Simulation summary

PBEsol run on barium metaantimonate [P-31m], biaxially strained by -2.4% in the (11-20) plane finished: lattice constant a = 5.266 Å, unit-cell parameter c = 5.612 Å, volumetric mass density = 5.754 g/cc, mean nearest-neighbour distance = 2.070 Å, min. Ba–1NN distance = 2.644 Å, longest Ba–neighbour distance in the first coordination sphere = 2.651 Å; vs measured: unstrained BaSb2O6 (P-31m): a = 5.304, c = 5.76 Å (lower of two quoted experimental values)
rev-vdW-DF2 run on GaAlNAs [R3m] finished: DOS near EF (about ±0.2 eV) = 0.235 states/eV per atom
PBE run on thiospinel CuCr4FeS8 finished: volume per atom = 17.2 Å^3/atom; vs measured: volume = 17.36 Å³/atom (diffraction)
PW91 run on RuCo11 [Pmm2], biaxially strained by -3% in the (001) plane finished: computed bandgap energy = 0.00 eV
PBE run on chalcopyrite copper indium selenide [I-42d], +2% [001] uniaxial strain, lateral dimensions fixed finished: strain energy = 1.641 meV per atom
WC run on orthorhombic platinum monosilicide finished: DOS near EF (about ±0.2 eV) = 0.231 states/eV per atom
LDA run on Pb2SnTiO6 [P4/mmm] finished: computed lowest direct band-gap energy E_dir = 1.726 eV
GW (G0W0 from PBE) run on ordered Mg0.5Zn0.5O [R3m], biaxially strained by +2.4% in the (0001) plane finished: computed lowest direct band-gap energy E_dir = 3.299 eV; vs measured: Mg0.5Zn0.5O (alloy, P63mc): band gap = 4.5 eV (film)